Simulation summary

Al2 P3 Sc1 (P-6m2), (11-20) surface, thickness t = 3.6 Å by DFT (PBEsol) (remark: doubtful: it includes the strain energy of another functional's geometry) → E_surf 0.84 J/m2
Al1 Sb1, (110)-oriented film, approximately 8 Å thick, with As on the outermost Sb sites by HSE06 hybrid DFT → calculated bandgap energy 0.00 eV
gamma-CuTi-type TiAg, (110) surface, thickness t = 8.1 Å by DFT (PBEsol) → vacuum work function 4.05 eV
IrCoAl2 (Fm-3m), (110) surface, 6.2 Å film by DFT (PBEsol) → vacuum work function 4.97 eV
As1 Ge1 P1 Zn1 (I2_12_12_1) by DFT (PBE) → atomic volume 21.9 Å^3/atom
ordered AlP0.25Sb0.5As0.25 (Cm) by PET-MAD-S 1.6 (machine-learned potential) → formation energy from the elements -0.42 eV atom⁻¹
Al1 Ga1 O3 (R3c), Sn incorporated on the Al sublattice, 1 in every 8 substituted by DFT (PBEsol) (remark: doubtful) → substitution energy 6.40 eV
Au1 Lu1 Pt3 Zr1 (Cm) by DFT (PBEsol) (remark: doubtful: it includes the strain energy of another functional's geometry) → LuZrAu4–LuZrPt4 mixing energy (C2/m endmembers as reference) -52.16 meV/atom
Te1 Zn1, (110) surface, thickness t = 10.6 Å by HSE06 hybrid DFT → calculated lowest direct bandgap 2.788 eV; vs lab value: bulk Te1 Zn1 (F-43m): band gap 2.26 eV
Hf1 Se6 Ti1 Zr1 (P3m1), Lu incorporated on the Zr sublattice, 1 in every 4 substituted by PBE+D3(BJ) (remark: doubtful) → substitution energy -0.02 eV
CuAu-ordered GaAlN2 (P-4m2), neutral Li interstitial, 32-atom cell, from the pure elements by DFT (PBEsol) → defect formation enthalpy ΔHf 2.12 eV
Mo1 Se3 Ta1 Te1 (P3m1), Sb incorporated on the Se sublattice (site 2 of 3), 8.33% Sb substitution by DFT (PBE) → electronic density of states near the Fermi level (within about 0.4 eV) 0.434 states/eV per atom